Computed values

- cubic barium zirconium oxide, +1% uniaxial deformation along [001]: PBEsol (remark: without LO-TO splitting) top zone-centre optical mode 510 cm⁻¹ [lab value: unstrained BaZrO3 (cubic perovskite, Pm-3m): highest zone-centre phonon 516 cm⁻¹ (single crystal, infrared reflectivity with Kramers-Kronig analysis)]
- CdAuNi$_2$ (space group P4/mmm, No. 123): r²SCAN (remark: without LO-TO splitting) top zone-centre optical mode 224 cm⁻¹
- GaZn$_2$Rh$_6$Hf$_3$ (space group Immm, No. 71): MACE-MPA-0 (machine-learned potential) (remark: without LO-TO splitting) top zone-centre optical mode 202 cm⁻¹
- NbMoCN (space group P2$_1$/m, No. 11): PET-OMat-S (machine-learned potential) (remark: without LO-TO splitting) top zone-centre optical mode 686 cm⁻¹
- ZrTe$_4$ (space group P4/mcc, No. 124): PET-OMAD-S (machine-learned potential) (remark: without LO-TO splitting) top zone-centre optical mode 229 cm⁻¹
- SnHgAg$_2$S$_4$ (space group I-42m, No. 121), +1% uniaxial deformation along [001]: optB88-vdW (remark: without LO-TO splitting) top zone-centre optical mode 302 cm⁻¹
- Ag$_2$CaGe$_2$ (space group I4/mmm, No. 139), +1% uniaxial deformation along [110]: r²SCAN (remark: without LO-TO splitting) top zone-centre optical mode 258 cm⁻¹
- 1T-TaS2 (space group P-3m1), +1.2% uniaxial strain along [11-20]: r2SCAN+D3(BJ) (remark: without LO-TO splitting) top zone-centre optical mode 380 cm⁻¹ [lab value: unstrained TaS2 (2H, P63/mmc): highest zone-centre phonon 404 cm⁻¹ (single crystal, 300 K, Raman spectroscopy)]
- ZnIrLa (space group P-6m2, No. 187), +2.4% uniaxial deformation along [1-100]: PBEsol (remark: without LO-TO splitting) top zone-centre optical mode 229 cm⁻¹
- Ga$_3$Y$_6$Mg$_2$Si (space group I4mm, No. 107), -0.8% biaxial strain parallel to (001): MACE-MPA-0 (machine-learned potential) (remark: without LO-TO splitting) top zone-centre optical mode 211 cm⁻¹
- lonsdaleite elemental silicon, sheared by +4.5% between the [1-100] and [0001] axes: SCC-DFTB (tight binding) (remark: without LO-TO splitting) top zone-centre optical mode 509 cm⁻¹ [lab value: unstrained Si (4-layer polytype, P63/mmc): highest zone-centre phonon 516 cm⁻¹ (powder, Raman at room temperature)]
- LaTeO$_3$F (space group P-1, No. 2), +1% strain along [100], no Poisson relaxation: r²SCAN (remark: without LO-TO splitting) top zone-centre optical mode 790 cm⁻¹
- Pt3Cu2 (space group R-3m), at 4 GPa: PET-OMat-S (machine-learned potential) (remark: without LO-TO splitting) top zone-centre optical mode 244 cm⁻¹
- Co$_4$W$_2$NbZrTa$_4$ (space group Amm2, No. 38), +1.5% biaxial (001) strain at constant perpendicular cell length: r²SCAN (remark: without LO-TO splitting) top zone-centre optical mode 310 cm⁻¹
- barium dicarbide (space group C2/c, No. 15): r²SCAN (remark: without LO-TO splitting) top zone-centre optical mode 1898 cm⁻¹ [lab value: BaC2 (I4/mmm): highest zone-centre phonon 1831 cm⁻¹ (powder, Raman)]
- Ni$_2$TaSi$_2$ (space group I4/mmm, No. 139): PBEsol (remark: without LO-TO splitting) top zone-centre optical mode 564 cm⁻¹
- ReRb$_3$O$_4$ (space group I-42m, No. 121), lattice parameters set to Cs$_3$ReO$_4$ values: LDA (remark: without LO-TO splitting) top zone-centre optical mode 841 cm⁻¹
- awaruite (FeNi$_3$), -2% uniaxial deformation along [110]: EAM (force field) (remark: without LO-TO splitting) top zone-centre optical mode 322 cm⁻¹
- post-perovskite calcium metastannate, -1% uniaxial deformation along [100]: PBEsol (remark: without LO-TO splitting) top zone-centre optical mode 669 cm⁻¹
- NaMgBiO4 (space group I-4), at 20 GPa: optB88-vdW (remark: without LO-TO splitting) top zone-centre optical mode 621 cm⁻¹
- NiLa$_2$Te (space group R-3m, No. 166): r²SCAN (remark: without LO-TO splitting) top zone-centre optical mode 141 cm⁻¹
- delafossite CoPtO$_2$, -1.2% biaxial strain parallel to (0001): PET-MAD-S 1.6 (machine-learned potential) (remark: without LO-TO splitting) top zone-centre optical mode 719 cm⁻¹ [lab value: unstrained CoPtO2 (delafossite, R-3m): highest zone-centre phonon 728 cm⁻¹ (A1g, highest of Raman-active modes only, Raman scattering)]
- Ag$_4$CaP$_2$ (space group Cmmm, No. 65), +1.6% biaxial (001) strain at constant perpendicular cell length: r²SCAN (remark: without LO-TO splitting) top zone-centre optical mode 369 cm⁻¹
- Heusler InPd$_2$Zr: HISS (remark: without LO-TO splitting) top zone-centre optical mode 172 cm⁻¹
- ZrPb (space group Cmcm): PET-OMat-S (machine-learned potential) (remark: without LO-TO splitting) top zone-centre optical mode 178 cm⁻¹
- TlRb$_2$NaF$_6$ (space group R-3, No. 148), -0.75% biaxial strain parallel to (0001): r²SCAN (remark: without LO-TO splitting) top zone-centre optical mode 492 cm⁻¹
- In2Al5Sb7 (space group R3m): r²SCAN (remark: without LO-TO splitting) top zone-centre optical mode 328 cm⁻¹
- Cr3Ga (space group Fm-3m): HSE06 (remark: without LO-TO splitting) top zone-centre optical mode 235 cm⁻¹
- SrHe$_2$TiF$_6$ (space group Fm-3m, No. 225): LDA (remark: without LO-TO splitting) top zone-centre optical mode 659 cm⁻¹
- CuAlBr4 (space group I-4): PET-MAD-S 1.6 (machine-learned potential) (remark: without LO-TO splitting) top zone-centre optical mode 381 cm⁻¹
- SrMgZn2Ge2 (space group P-3m1), -2.4% biaxial strain in the (0001) plane, other dimensions held: HSE06 (remark: without LO-TO splitting) top zone-centre optical mode 252 cm⁻¹
- antiperovskite InTi$_3$N, +2% biaxial (001) strain at constant perpendicular cell length: r²SCAN (remark: without LO-TO splitting) top zone-centre optical mode 549 cm⁻¹